First-principles data

With MACE-MPA-0+D3(BJ) (machine-learned potential), we obtain for alpha-Zr<sub>2</sub>N<sub>2</sub>S (-2.4% uniaxial strain along [0001]) a mean atomic volume of 14.3 Å³ per atom. Experiment gives unstrained Zr2N2S (P-3m1) a volume of 14.43 Å³/atom (diffraction).
Calculations on Sc<sub>4</sub>C<sub>3</sub> [I-43d] with SG4 yield a mean atomic volume of 13.0 Å³ per atom.
Calculations on K3RbGe2As4 [Cm] with DFT (r2SCAN) yield a mean atomic volume of 31.7 Å³ per atom.
With DFT-PBEsol, we obtain for CaSc<sub>2</sub>TiO<sub>6</sub> [R-3] a mean atomic volume of 13.0 Å³ per atom.
With DFT-PBEsol, we obtain for Hf<sub>3</sub>Zr [Pmm2] a mean atomic volume of 21.8 Å³ per atom.
Calculations on NiPd<sub>3</sub>In<sub>2</sub> [P-3m1] with AM05 yield a mean atomic volume of 15.5 Å³ per atom.
With hybrid DFT (HSE06), we obtain for InGa2N2As [P3m1] (at 5 GPa) a mean atomic volume of 15.6 Å³ per atom.
Calculations on Pb4Zn2Se5Te [P-3m1] with DFT-PBEsol yield a mean atomic volume of 25.5 Å³ per atom.
With PET-OMAD-S (machine-learned potential), we obtain for Cd<sub>4</sub>MgSeTe<sub>4</sub> [I-4m2] a mean atomic volume of 32.8 Å³ per atom.
With BLYP, we obtain for AgPN<sub>2</sub> [I-42d] a mean atomic volume of 11.9 Å³ per atom.
With DFT (r2SCAN), we obtain for Y<sub>2</sub>O<sub>2</sub>S [C2/c] a mean atomic volume of 17.0 Å³ per atom.
Calculations on AlAsO<sub>4</sub> [I-4] with DFT-PBEsol yield a mean atomic volume of 16.3 Å³ per atom. In experiments on AlAsO4 (P3121), the volume is 13.68 Å³/atom (diffraction).